At the r²SCAN+rVV10 level, lutetium nickel borocarbide (I4/mmm) shows a vL of 6.06 km s⁻¹, a transverse sound speed cT of 3.11 km s⁻¹ and a θ_Debye of 470 K. When LuNi2B2C (I4/mmm) is measured, the Debye temperature is 360 K (calorimetric, specific heat).
At the RPBE level, Ag2Mo2O7 (P-1) (remark: it relaxed far from the starting structure) shows an enthalpy of formation of -1.45 eV atom⁻¹.
At the PBEsol level, zinc aluminate spinel shows a low-frequency dielectric constant of 9.0. When ZnAl2O4 (Fd-3m) is measured, the static permittivity is 8.5 (spinel, ceramic, at microwave frequency).
At the PBE0 level, pyrochlore neodymium zirconium oxide shows an enthalpy of formation of -3.62 eV atom⁻¹. When it is measured, the formation enthalpy is -4122 kJ/mol (298 K).
According to rVV10, face-centered cubic strontium has an elastic constant C33 of 15.9 GPa, an elastic constant C44 of 15.3 GPa and an elastic constant C66 of 15.3 GPa. Experimentally, it has a C44 of 9.9 GPa (from measured phonon spectra).
At the r²SCAN0 level, LiYbW2O8 (P2/c) shows a calculated Eg (direct) of 6.40 eV.
At the revPBE+D3 level, γ-copper monoiodide (F-43m) shows a maximum Gamma-point phonon wavenumber with the LO-TO correction of 162 cm⁻¹ and a longitudinal-optical (LO) phonon frequency at the Brillouin zone center of 162 cm⁻¹. As measured, it has a zone-centre LO phonon of 147 cm⁻¹ (zinc blende, 190 K, Raman).
At the B3LYP level, lithium orthomolybdate (R-3) shows an enthalpy of formation of -2.42 eV atom⁻¹. In experiments on it, the formation enthalpy is -363.36 kcal/mol (298 K).
At the r²SCAN0 level, BaHgSe2 (Pmc21) shows a calculated Eg (direct) of 2.48 eV. In the lab, it shows a band gap of 1.56 eV (optical diffuse reflectance spectroscopy).
At the HISS level, cubic perovskite potassium metatantalate (on the r2SCAN structure) shows a calculated bandgap of 4.33 eV. Experimentally, it has a band gap of 3.4 eV.
At the PBEsol level, Nowotny–Juza lithium zinc phosphide shows an average volume per atom of 15.2 Å3/atom. When it is measured, the volume is 16.08 Å³/atom (diffraction).
According to HSE06, AgInTe2 (I-42d) has a calculated bandgap of 0.99 eV. Experimentally, it has a band gap of 1.0 eV.
According to LDA, α-gallium monotelluride has an average volume per atom of 28.4 Å3/atom. Experiment gives it a volume of 29.94 Å³/atom (diffraction).
According to rVV10, ThO2 (Fm-3m) has an enthalpy of formation of -4.12 eV atom⁻¹. As measured, ThO2 (Fm-3m) has a formation enthalpy of -1226.4 kJ/mol (fluorite, 298 K, combustion calorimetry).
At the r²SCAN0 level, CsAg5Te3 (P42/mnm) shows a calculated Eg (direct) of 1.55 eV.
At the BLYP level, beta-dipotassium chromate (remark: it relaxed far from the starting structure; the highest of several in any direction) shows a longitudinal-optical (LO) phonon frequency at the Brillouin zone center of 933 cm⁻¹.
According to r²SCAN, cubic double perovskite strontium aluminum niobate (on the r2SCAN+D4 structure) has an optical permittivity ε_opt of 4.24.
According to G0W0 from PBE, Li2PbGeS4 (I-42m) (on the r2SCAN structure) has a calculated bandgap of 3.29 eV. Experimentally, it has a band gap of 2.41 eV.
According to PBEsol, C14 HfAl2 (P63/mmc) has an average volume per atom of 16.9 Å3/atom.
According to HSE06 with spin-orbit coupling, Ba6Al4(B6O13)(B6O14)(BO3)2 (P-1) (on the r2SCAN structure) has a calculated Eg (direct) of 6.29 eV.
At the r²SCAN level, cubic perovskite strontium titanium trioxide (on the r2SCAN+D4 structure) (remark: of the electrons alone, at long wavelengths) shows a refractive index n of 2.37 and a double refraction of 0.000. Experiment gives it a refractive index of 2.3853 (at 640 nm). Experiment gives SrTiO3 (phase not stated) a size of the birefringence of 0.0024 (single crystal, fully 18O-substituted, approximate low-temperature maximum, under 1.40 kV/cm along [110], rotating analyzer).
At the PET-OMAD, Reuss's bound at 300 K, on a structure that the potential relaxed and DFT didn't level, columbium shows a bulk modulus K of 145 GPa. Experiment gives it a bulk modulus of 170.2 GPa (298 K, isothermal).
According to LDA, copper iron disulfide (I-42d) (remark: without LO-TO splitting) has a highest optical phonon frequency at Γ of 427 cm⁻¹.
According to r²SCAN, zircon-type lutetium(III) phosphate has a bulk modulus K of 162 GPa. In the lab, it shows a bulk modulus of 169.3 GPa (Hill average of elastic constants measured by Brillouin scattering).